rock-salt HfN in Fm-3m; DFT (PBEsol); density of states N(E) averaged over approximately E_F ± 0.4 eV 0.305 states/eV per atom; shear modulus (VRH average) 166.3 GPa; Young's modulus (Voigt–Reuss–Hill average) 417.9 GPa; stiffness matrix element C11 630.0 GPa; stiffness matrix element C12 113.5 GPa; stiffness matrix element C44 123.0 GPa; vs observed: shear modulus = 174 GPa (rock salt), Young's modulus = 464 GPa (NaCl type), C11 = 679 GPa (295 K, neutron scattering), C12 = 119 GPa (rock salt), C44 = 150 GPa (rock salt)
Sr3Gd4O9 in R3; DFT (PBEsol); largest local magnetic moment (spin contribution) 6.841 Bohr magnetons
ZrTeS4, neutral Te vacancy in a sheet, 36-atom cell; HSE06 hybrid DFT; IP 6.7 eV
SrRu4Sb12 in Im-3, Ga substituting for Sb, 1 in 24; r2SCAN+SOC; density of states N(E) averaged over approximately E_F ± 0.4 eV 0.422 states/eV per atom
La3Y2 in R-3m, (10-11)-oriented surface, 9.3 Å slab; DFT (PBEsol); surface formation energy 1.0 J/m2
Rh2PdZn9 in P4/mmm, neutral Zn-site vacancy (V_{Zn}) (site 4 of 4), supercell size: 48 atoms, reference: pure elements; DFT (PBEsol); formation energy 1.0 eV
NbTi5C6 in P2/m, O substituting for C (site 2 of 4), 1 in 24; WC (remark: doubtful: it includes the strain energy of another functional's geometry); energy of substitution -4.2 eV
BaAg2VSe2S2 in C2; SevenNet-l3i5 (machine-learned potential); V/N 26 Å³ per atom
Pd2Au2Al in I4/mmm, In substituting for Al, 1 in 5; r2SCAN meta-GGA; energy of substitution 1.3 eV
In5AlN2As4 in P3m1, neutral In-site vacancy (V_{In}) (site 4 of 5), supercell size: 36 atoms, reference: pure elements; HSE06 hybrid DFT (remark: doubtful: it includes the strain energy of another functional's geometry); formation energy 2.5 eV
ZnTa2O6 in P42/mnm, (001)-oriented surface, 4.6 Å slab; OFR2 (remark: doubtful: it includes the strain energy of another functional's geometry); surface formation energy 2.8 J/m2
ZnS in P3m1, Na substituting for Zn (site 2 of 8), 1 in 24; DFT (PBEsol); energy of substitution 1.3 eV
Hf4SSe4Te3 in P1, neutral Se-site vacancy (V_{Se}) (site 2 of 4), supercell size: 24 atoms, reference: pure elements; HSE06+D3(BJ) (remark: doubtful: it includes the strain energy of another functional's geometry); formation energy 4.6 eV
In2PbF4, neutral Pb-on-In antisite (Pb_{In}) in a sheet, 28 atoms per supercell; DFT (PBEsol) (remark: doubtful); work function φ 2.8 eV
La4IrSe2S in P2/m, Cl substituting for Se (site 2 of 2), 1 in 8; HSE06 hybrid DFT; density of states N(E) averaged over approximately E_F ± 0.4 eV 0.493 states/eV per atom
V5RuGa2 in P-4m2; HISS; density of states N(E) averaged over approximately E_F ± 0.4 eV 0.625 states/eV per atom
Li3IrO4 in P-1, neutral O-site vacancy (V_{O}) (next to 1 Ir and 5 Li), supercell size: 32 atoms, reference: pure elements; SevenNet-0 (machine-learned potential); formation energy 2.1 eV
Hf3Cu in P4/mmm, Ti-on-Hf substitution (Ti_{Hf}) (13-fold site), 1 of 24 replaced; HSEsol; density of states N(E) averaged over approximately E_F ± 0.4 eV 0.681 states/eV per atom
WMoCrC3 in P3m1; HSEsol; density of states N(E) averaged over approximately E_F ± 0.2 eV 0.157 states/eV per atom
YCuO3 in Pbcm, (010)-oriented surface, 6.1 Å slab; DFT (PBEsol); IP 5.4 eV
Ca2Cu2AsSb in P-6m2, neutral Cu vacancy (next to 3 As), 24-atom cell, from the pure elements; r2SCAN+SOC; formation energy -0.1 eV
Cd9SnSe8 in R3m, dopants on mutually distant sites; r2SCAN+D3(BJ)-ATM (remark: doubtful: it includes the strain energy of another functional's geometry); defect–defect interaction energy (negative if attractive) -0.212 eV
La5P4As, (001)-oriented slab, roughly 11 Å in thickness, corresponding to a {110} face of the cubic parent; vdW-DF-cx+U; work function φ 3.4 eV
SrPb3Ti4O12 in Amm2, Sb-on-Pb substitution (Sb_{Pb}) (site 1 of 3), 1 of 6 replaced; r2SCAN meta-GGA; unit-cell edge length a 7.776 Å; unit-cell parameter b 7.745 Å; cell parameter along the c axis 8.510 Å; ⟨d⟩ from the doped site to its 4 NNs 2.109 Å; volumetric strain based on volume per atom -0.524 %
Ga3BAs4 in P1; HSE06 hybrid DFT; computed largest energy gap near the Fermi level 1.094 eV; computed electronic gap between occupied and empty levels 1.094 eV
La2ZrO5 in Cmcm, neutral La vacancy, 32-atom cell; r2SCAN meta-GGA; average outward breathing displacement of the defect's nearest neighbours 0.439 Å; maximum host-atom displacement 1.452 Å
MgSn2O3 in Pmm2; HISS+SOC; computed direct band gap 2.475 eV
Ta5Ru3 in P4/mmm, Sc-on-Ta substitution (Sc_{Ta}) (site 3 of 3), 1 of 20 replaced; HSE06 hybrid DFT (remark: doubtful: the cells may differ in a second way, such as a distortion that only some of them made, so their differences needn't come from the stated change); density of states N(E) averaged over approximately E_F ± 0.4 eV 0.504 states/eV per atom
CoNi2CuAl4 in R-3m, Pd-on-Ni substitution (Pd_{Ni}), 1 of 8 replaced; r2SCAN meta-GGA; energy of substitution -0.2 eV
Ca3Pt2Ge3 in P21/m; r2SCAN meta-GGA; unit-cell edge length a 4.365 Å; unit-cell parameter b 14.53 Å; cell parameter along the c axis 5.738 Å
Cu2SnBr6, neutral Sn-on-Cu antisite (Sn_{Cu}) in a sheet, supercell size: 36 atoms, reference: pure elements; HSE06 hybrid DFT (remark: doubtful: it includes the strain energy of another functional's geometry); formation energy 0.3 eV
HfRh3Ge2 in P63/mmc, Ta-on-Hf substitution (Ta_{Hf}), 1 of 6 replaced; r2SCAN+SOC; energy of substitution 1.6 eV